First-principles data

| compound | space group | case | experimental value | method | remark | result |
|---|---|---|---|---|---|---|
| YInSe<sub>2</sub> | #166 | - | - | HSE06 with spin-orbit coupling where it matters, over all directions | - | electron band mass 0.81 m_e |
| Al<sub>2</sub>V<sub>4</sub>O<sub>9</sub> | #165 | - | - | r2SCAN with independent particles and HSE06's gap, at long wavelengths | - | long-wavelength birefringence in the independent-particle approximation 0.526; independent-particle refractive index in the long-wavelength limit 2.50 |
| Cd4ZnSe5 | R3m | - | - | r2SCAN+rVV10 | - | r2SCAN-BTE κ<sub>l</sub> ∥ a at room temperature 4.35 W/(m·K); phonon thermal conductivity along b at room temperature from r²SCAN Boltzmann transport calculations 4.35 W/(m·K); c-axis lattice thermal conductivity at room temperature from the Boltzmann transport equation with r2SCAN 3.68 W/(m·K); κ-weighted median phonon MFP (r2SCAN, BTE, 300 K) 84.7 nm; isotropic average of the lattice thermal conductivity tensor at room temperature without isotopic disorder (phonon Boltzmann equation, r2SCAN meta-GGA) 4.19 W/(m·K); four-phonon contribution to the total scattering rate of heat-carrying phonons at room temperature (BTE, r2SCAN) 29.9 % |
| tristrontium tungstate | #225 | - | - | DD-r2SCANH with spin-orbit coupling | - | theoretical band gap 5.3 eV |
| MgF2 | Pa-3 | - | - | an optimally tuned hybrid (PBE-based) | - | theoretical E<sub>g</sub>^dir − E<sub>g</sub> (optimally tuned hybrid) 0.00 eV; tuned short-range Fock exchange fraction α 46.7 %; second central moment of the Wannier function used in the tuning procedure 0.55 Å² |
| Li<sub>3</sub>Sb<sub>2</sub>(BO<sub>3</sub>)<sub>3</sub> | #14 | - | - | r2SCANh | - | ion-clamped dielectric constant 3.40; frequency of the lowest-lying optic mode at the zone centre 40 cm-1; highest zone-centre phonon wavenumber with the longitudinal-optical (LO) correction 1445 cm-1 |
| Ti<sub>2</sub>Zn<sub>3</sub>Al<sub>3</sub> | #99 | spin-orbit: if heavy | - | isotropic Eliashberg theory in r2SCAN | - | T<sub>c</sub> (isotropic Migdal–Eliashberg) 0.0 K |
| α-gallium germanium telluride | - | - | - | r2SCAN+rVV10 | - | theoretical direct band gap 0.53 eV |
| Sr<sub>3</sub>Pt<sub>4</sub>Cd<sub>7</sub>(20-1) surface | #12 | - | - | r²SCAN | - | work function 3.5 eV |
| GeSi<sub>3</sub>O<sub>8</sub> | #154 | - | - | r2SCAN with the gap of HSE06, with independent particles | - | largest principal static electronic refractive index n(0) 1.54; Wemple–DiDomenico oscillator energy 14.3 eV |
| Bi2SnTe4 | R-3m | - | - | HSE06+D3 | - | total magnetic moment per atom 0.0 μ_B/atom |
| LaHfSbO<sub>6</sub> | #149 | - | - | derived from AMSET without the carriers' screening of phonons (r2SCAN's bands fitted to HSE06's, with spin-orbit coupling), and from the phonons' Boltzmann equation (r2SCAN) | - | dimensionless figure of merit at 600 K, optimised over electron concentration, with the phonon thermal conductivity scaled from 300 K 0.0268 |
| wurtzite zinc(II) oxide | #186 | - | highest zone-centre phonon = 552 cm⁻¹ (the silent B1 mode, at 10 K, by inelastic neutron scattering, on a single crystal) | r²SCAN | without LO-TO splitting | highest phonon wavenumber at q = 0 (without LO–TO splitting) 544 cm-1 |
| Ta12MoO33 | C2 | - | - | r2SCAN+rVV10 | - | density 7.36 g/cm3; formation energy with respect to competing phases 5 meV/atom; atomization energy per atom 7.39 eV per atom |
| Ti<sub>2</sub>ZnGe<sub>3</sub> | #38 | - | - | r²SCAN | - | shear modulus 76 GPa; tensile modulus 187 GPa |
| Ba<sub>2</sub>Hf<sub>7</sub>O<sub>16</sub> | #148 | - | - | DD-RSH-CAM with spin-orbit coupling | - | theoretical band gap 6.8 eV |